DFT results

hybrid DFT (HSE06) predicts that CdZnSeTe (space group P3m1) has a calculated band gap of 0.47 eV.
As measured, SnS1.25Se0.75 (alloy, P-3m1) has an optical gap of 1.71 eV (300 K, piezoreflectance). HSEsol gives monoclinic ordered SnS1.25Se0.75 (space group Pm) (ordered Pm structure with 50% unlike-atom pairs) a calculated band gap of 1.34 eV.
SCAN gives orthorhombic VSi (space group Cmmm) a calculated band gap of 0.00 eV.
Measurements on In0.5Ga0.5N (alloy, wurtzite, P63mc) find a band gap of 1.75 eV (film, 295 K, optical absorption). GW (G0W0@LDA) predicts that trigonal ordered In0.5Ga0.5N (space group P3m1) (pressure: 6 GPa) has a calculated band gap of 1.18 eV.
DFT-PBEsol predicts that SnSi4C2Ge3 (space group Cm) has a calculated band gap of 0.00 eV.
DFT-PBE predicts that rhombohedral ordered Sn0.1Ge0.2Si0.7 (space group R3m) ((0001) in-plane biaxial strain of +2.25%, no out-of-plane cell relaxation) (remark: doubtful: the gap is so narrow that the bands may be crossed or inverted) has a calculated band gap of 0.12 eV.
Experiment gives unstrained CuInSe2 (chalcopyrite, I-42d) a band gap of 1.02 eV (approximate). DFT (r2SCAN) gives chalcopyrite CuInSe2 (+0.75% equibiaxial strain in (001)) a calculated band gap of 0.00 eV.
DFT (r2SCAN) predicts that tetragonal HfW2GeO8 (space group P4/mmm) has a calculated band gap of 0.00 eV.
DFT (r2SCAN) predicts that trigonal Fe5CoSe6 (space group P-3m1) ([11-20] axis strained uniaxially by +1.5%) has a calculated band gap of 0.00 eV.
GW (G0W0@PBE) predicts that monoclinic ordered WSe1.5S0.5 (space group Cm) ((001) in-plane biaxial strain of +2.4%, no out-of-plane cell relaxation) has a calculated band gap of 1.15 eV.
DFT-PBE predicts that orthorhombic Mg4Zn3O7 (space group Imm2) (+1% equibiaxial strain in (010)) has a calculated band gap of 1.97 eV.
HSE06@PBE gives MgHgZn2S4 (space group P3m1) a calculated band gap of 1.87 eV.